DFT results

ordered Ge0.75Si0.25 (P-4m2), -3% equibiaxial strain in (100) by rVV10 => E(ε) − E(0) 21.25 meV atom⁻¹, average in-plane stress (σ_xx + σ_yy)/2 (tensile > 0) -5.000 GPa
wurtzite MgTe (P6_3mc), +3% [1-100] uniaxial strain by DFT-PBEsol => average electron effective mass 0.17 m₀
TiSnPb2O6 (Imm2) by MACE-MPA-0 (machine-learned potential) (remark: without LO-TO splitting) => highest Γ-point phonon frequency 721 cm⁻¹
WFe2 (P6_3/mmc) by DFT-PBEsol (remark: doubtful: it includes the strain energy of another functional's geometry) => ΔH_f -0.1 eV/atom
ordered Sn0.5Si0.5C (P3m1), -2.25% equibiaxial strain in (0001) by DFT (LDA) => calculated direct band gap 3.315 eV
CuTi (C2/m) by DFT-r2SCAN (remark: doubtful: it includes the strain energy of another functional's geometry) => ΔH_f 0.0 eV/atom [measured: CuTi (P4/nmm): formation enthalpy = -22.25 kJ/mol (calorimetry)]
ordered PbS0.5Se0.5 (Amm2) by r²SCAN+rVV10 (remark: doubtful: it includes the strain energy of another functional's geometry) => ΔH_f -0.7 eV/atom
Fe2NiV6O18 (P-1) by DFT-r2SCAN => maximum spin magnetic moment on a single atom 3.820 μB